DFT results

As measured, InS (Pnnm) has a volume of 23.29 Å³/atom (diffraction). InS (#160) was studied in PET-MAD-S 1.6+D3(BJ) (machine-learned potential), where its volume per atom equals 26.2 Å^3/atom.
Within LDA, LiZn (0 0 1) (#227) (d_slab = 8.9 Å) is found to have a theoretical electronic band gap of 0.00 eV.
Within optB88-vdW, Pd (1 1 0) (#225) (d_slab = 6.8 Å) is found to have a DOS within ~0.2 eV of EF of 2.209 states/eV per atom.
Within PBE+D3(BJ), the point defect Ta_W in 2H-WSe2 (+0.8% equibiaxial strain parallel to (0001), Ta doping level 25%) is found to have a lattice constant a of 3.307 angstrom, a c-axis length of 12.74 angstrom, a ⟨d⟩ from the doped site to its 6 NNs of 2.572 angstrom and a volume change per atom of -0.075 %.
The point defect Nb_Pb in TiPbS2Se2 (#156) (1 of 4 replaced) was studied in rev-vdW-DF2, where its DOS within ~0.4 eV of EF equals 0.446 states/eV per atom.
Within LDA, ordered NiGe0.5Si0.5 (0 1 0) (#11) (d_slab = 10.1 Å) is found to have a DOS within ~0.2 eV of EF of 0.389 states/eV per atom.
Within LDA, LiAgNb2N3F3 (#5) (remark: doubtful) is found to have a hole effective mass (harmonic mean over directions) of 0.649 m_e.
Within PBE, the (010) surface of PtAuSn8 (C222) (11.8 Å film) is found to have a mean distance to the closest neighbouring atom of 2.811 angstrom, a film thickness measured between the outermost atomic centers of 8.702 angstrom and a separation of the closest pair of atoms of 2.760 angstrom.
Within r2SCAN, PtCo2Si6 (0 0 1) (#71) (d_slab = 17.3 Å) is found to have a theoretical electronic band gap of 0.00 eV.
A two-dimensional (2D) nanosheet of ordered MoTe1.5S0.5 (#8) (number of layers: 1) was studied in LDA (remark: doubtful: it includes the strain energy of another functional's geometry), where its formation energy equals -0.35 eV per atom.
Within PBEsol, ordered Ge0.5Si0.5O2 (#65) is found to have a theoretical electronic band gap of 3.06 eV.
Within r2SCAN, InGa3As4 (Amm2) is found to have a lattice constant a of 4.083 angstrom, a length of lattice vector b of 8.178 angstrom and a c-axis length of 11.58 angstrom.
ordered Mg0.25Cd0.25Zn0.5O (#38) was studied in r2SCAN, where its longitudinal sound velocity vl (polycrystalline) equals 5.511 km s⁻¹, its S-wave velocity of the polycrystalline material equals 2.361 km s⁻¹ and its θD from elastic constants equals 334.3 K.
Within PBEsol, Pt3Se4Te2 (1 0 0) (#12) (d_slab = 6.7 Å) is found to have a work function φ of 5.39 eV.
Within PBEsol, Li6VPO8 (#6) is found to have a D_calc of 2.593 g/cc, a mean distance to the closest neighbouring atom of 1.749 angstrom, a lattice constant a of 4.878 angstrom, a length of lattice vector b of 6.204 angstrom, a c-axis length of 5.324 angstrom and a β angle of the conventional unit cell of 90.02 °.
Within PBEsol, MoCr3B4 (Amm2) is found to have a formation energy of -0.54 eV per atom.
Measurements on In (phase not stated) find a mean surface energy of 0.674 J/m² (high temperature, printed temperature unit doubtful). bcc In (1 1 1) (d_slab = 4.3 Å) was studied in PBEsol, where its E_surf equals 0.57 J m-2.
Within PBE, the point defect Ta_Zr in Zr2MoRh3 (#166) (in-plane biaxial strain of -1.5%, (0001) orientation (pseudocubic {111}), 1-in-8 substitution) is found to have an energy of substitution of 0.99 eV.
The point defect Ag_Mg (site 1 of 3) in PbMg3Se2Te2 (#160) (1 of 12 replaced) was studied in rSCAN, where its largest on-site spin moment equals 0.127 μB.
Within WC, a two-dimensional (2D) nanosheet of Hf2ZrSe6 (#148) (2-layer slab) is found to have a theoretical electronic band gap of 0.22 eV.
The (001) surface of rock-salt ScSb (Fm-3m) (14.7 Å film) was studied in PET-OMat-S (machine-learned potential), where its E_surf equals 0.51 J m-2.
Experiment gives Co (Fm-3m) a mean surface energy of 2.282 J/m² (high temperature, near melting point). beta-Co (1 1 1) (d_slab = 10.0 Å) was studied in RPBE (remark: doubtful: it includes the strain energy of another functional's geometry), where its E_surf equals 2.26 J m-2.
Within PW91, InScZnO4 (11-20) (#160) (d_slab = 3.4 Å) is found to have a VBM depth below vacuum of 5.92 eV.
Bi2Sb4Se6Te3 (#12) was studied in r2SCAN, where its hole effective mass (harmonic mean over directions) equals 0.313 m_e.